Calculated properties

Q: What does PET-OMat-S (machine-learned potential) give for TaTiSi3C5 [Cm]?
A: The bulk elastic modulus is 187 GPa.

Task: estimate the PBEsol+DMFT result for tetragonal Rh2WO6 [P4_2/mnm].
Answer: largest long-lived d-shell local moment in the paramagnetic state 0.000 μ_B and largest instantaneous d-electron local moment 1.064 μ_B

Task: estimate the DFT-r2SCAN result for CaV2O5 [P21/m].
Answer: maximum site-projected spin moment 0.768 μ_B

Q: What does DFT (LDA) give for the rhombohedral MgSc2O (11-20) surface [R3m] (6.4 Å slab)?
A: The calculated E_gap is 0.0 eV.

Q: What does DFT-HSE06 give for tetragonal MgZnO2 [P-4m2]?
A: The calculated direct gap Eg,dir is 3.434 eV.
When MgZnO2 (alloy, P63mc) is measured, the band gap is 4.5 eV (film).

Task: estimate the DFT-HSE06 result for Ge substituting for Ga (8-fold site) in Au8Ga3Sn2 [C2/m] (1 in 6).
Answer: energy of substitution 0.7 eV

Task: estimate the DFT-PBEsol result for the tetragonal SnCdSe2 (110) surface [P4/mmm] (5.8 Å slab).
Answer: electronic DOS in a window of about ±0.2 eV centered on the Fermi energy 0.253 states/eV per atom

Q: What does SevenNet-l3i5 (machine-learned potential) give for tetragonal NbW3Co8 [P-4m2]?
A: The cell volume per atom is 12 Å³ per atom.

Q: What does DFT-HSE06 give for the tetragonal Ni2AuSn (101) surface [I4/mmm] (13.2 Å slab) (remark: doubtful: it includes the strain energy of another functional's geometry)?
A: The surface energy γ is 1.2 J/m².

Q: What does PET-OMAD-S+D3(BJ) (machine-learned potential) give for Te4As3PS2 [Cm]?
A: The bulk elastic modulus is 53 GPa.

Task: estimate the DFT-r2SCAN result for the monoclinic BaTiO3 (001) surface [C2/c] (11.9 Å slab).
Answer: calculated direct gap Eg,dir 4.399 eV
Experiment gives bulk BaTiO3 (tetragonal, P4mm) a smallest direct gap of 3.05 eV (single crystal, 298 K, from k^2 extrapolation, optical absorption edge).

Task: estimate the vdW-DF result for rhombohedral CsBrF6 [R-3m] (remark: doubtful).
Answer: hole eff. mass (directional harmonic avg.) 3.863 m0

Q: What does PET-OMat-S (machine-learned potential) give for tetragonal SrAu2Ge2 [P4/nmm]?
A: The G_Hill is 18.70 GPa, the modulus of elasticity (Hill average) is 51.36 GPa, the c11 is 94.82 GPa, the c12 is 39.36 GPa, the c13 is 61.21 GPa and the c33 is 107.2 GPa.

Q: What does DFT-HSE06 give for the monoclinic MgHg2SeTe2 (010) surface [Cm] (6.8 Å slab)?
A: The calculated direct gap Eg,dir is 2.007 eV.

Task: estimate the DFT-r2SCAN result for a Ge dopant on a Sb site (next to 4 Ga) in orthorhombic InGa3Sb4 [Pmm2] (1/16 substitution).
Answer: lattice parameter a 4.378 Å, cell length b 8.777 Å, lattice parameter c 6.217 Å, mean distance between the dopant and its 4 nearest neighbours 2.475 Å and ΔV_atom/V_atom -1.551 %

Task: estimate the WC result for tetragonal TaNbCrRu [P4mm] (remark: doubtful: it includes the strain energy of another functional's geometry).
Answer: E_f -0.2 eV/atom

Q: What does DFT-r2SCAN give for TiCu2Al [P4mm]?
A: The lattice parameter a is 3.054 Å and the lattice parameter c is 17.52 Å.

Task: estimate the DFT-HSE06 result for cubic ZrNiCu4 [F-43m].
Answer: electronic DOS in a window of about ±0.4 eV centered on the Fermi energy 0.319 states/eV per atom

Task: estimate the DFT-r2SCAN result for the (11-20) surface of Zn4S3Te [R3m] (3.9 Å film).
Answer: electron affinity 2.9 eV

Task: estimate the vdW-DF3-opt2 result for YPt2Cu [P4/mmm].
Answer: electronic DOS in a window of about ±0.4 eV centered on the Fermi energy 0.173 states/eV per atom

Q: What does DFT-r2SCAN give for the neutral Ca vacancy (next to 2 Ag and 6 Ga) in orthorhombic Ca6AgGa5 [Cmmm] (36-atom supercell, referenced to the pure elements) (remark: doubtful)?
A: The E_form is 2.0 eV.

Q: What does DFT-r2SCAN give for Sb substituting for Mo in MoVSe2Te2 [P3m1] (1 in 4)?
A: The electronic DOS in a window of about ±0.4 eV centered on the Fermi energy is 0.411 states/eV per atom, the spin polarization near EF is 21.27 %, the total magnetic moment per cell is 5.686 μ_B and the maximum site-projected spin moment is 1.274 μ_B.

Q: What does SevenNet-l3i5 (machine-learned potential) give for the monoclinic Cd2Zn3S5 (010) surface [Cm] (7.8 Å slab)?
A: The surface energy γ is 0.4 J/m².

Task: estimate the MACE-MPA-0 (machine-learned potential) result for the neutral La vacancy (site 1 of 2) in orthorhombic La3YSb4 [Cmmm] (32-atom supercell, referenced to the pure elements).
Answer: E_form 4.9 eV